revPBE+D3 gives AlB3P4 (P-43m) a calculated bandgap of 0.96 eV. r2SCAN+D3(BJ)-ATM gives tetragonal ordered SrZr0.5Ti0.5O3 (#87) a one-third of the trace of the high-frequency dielectric tensor of 4.838, a direction-averaged n(0) of 2.200 and a signed birefringence (n_ε − n_ω) of 0.015. MACE-MPA-0+D3(BJ) (machine-learned potential) gives a neutral vacancy on the oxygen sublattice (V_{O}) (site 2 of 3) in monoclinic indium disilicate (#12) (33-atom supercell, referenced to the pure elements) a formation energy E_f of 5.62 eV. DFT (LDA) predicts that monoclinic LaNaP4Zn4 (#10) (remark: doubtful: the gap is so narrow that the bands may be inverted) has a harmonic mean of the directional hole effective masses of 0.241 m₀. PBE+D3(BJ) predicts that a neutral vacancy on the niobium sublattice (V_{Nb}) in hexagonal MoNbSe4 (#187) (24-atom supercell, referenced to the pure elements) has a formation energy E_f of 4.26 eV. DFT-r2SCAN gives a c-boron nitride(110) slab (6.4 Å thick film) an ionization energy of 6.79 eV. PET-OMAD-S (machine-learned potential) gives B2 rhodium aluminide a mean atomic volume of 13.1 Å³ per atom. DFT-PBE gives a monoclinic ordered Cd0.5Zn0.5O(010) slab (#8) (3.4 Å thick film) a surface energy γ of 0.59 J/m2. Experiment gives BiVO4 (Pbcn) a volume of 13.44 Å³/atom (diffraction). PET-MAD-S 1.6+D3(BJ) (machine-learned potential) gives tetragonal scheelite bismuth vanadate a mean atomic volume of 12.5 Å³ per atom. PET-OMAD-S (machine-learned potential) predicts that a bismuth-for-germanium substitution (Bi_{Ge}) in tetragonal ordered Si0.5Ge0.25Sn0.25 (#115) (1 in every 8 substituted) has an energy of substitution of 1.03 eV. PBE+D3 gives a lithium niobate-type zinc metagermanate(11-20) slab (5.1 Å thick film) an ionization energy of 6.78 eV. DFT-PBE gives a trigonal ordered Mg0.5Hg0.5O(11-20) slab (#156) (5.1 Å thick film) a calculated lowest direct band-gap energy E_dir of 1.698 eV. MACE-MPA-0 (machine-learned potential) predicts that a neutral Sb vacancy in Mg3Sb2 (P-3m1) (45-atom cell, Sb-rich) has a formation energy E_f of 2.09 eV. DFT-r2SCAN gives monoclinic lanthanum yttrium oxide (#10) a calculated widest band gap in the vicinity of the Fermi level of 4.218 eV and a calculated energy of the lowest unoccupied state relative to the highest occupied state of 4.218 eV. DFT-PBEsol predicts that orthorhombic Pt3Sn (#65) (at a (110) biaxial strain of -1.5%) has an electronic density of states near the Fermi level (within about 0.4 eV) of 0.313 states/eV per atom. MACE-MPA-0+D3(BJ) (machine-learned potential) predicts that ScInAl2N4 (Pm) has a Voigt–Reuss–Hill shear modulus of 68.15 GPa, a VRH-averaged elastic modulus E of 178.3 GPa, a highest zone-center phonon frequency of the computed cell of 693.5 cm⁻¹ and a formation energy referenced to the Pmn21 phases of InAlN2 and ScAlN2 of 15.17 meV per atom.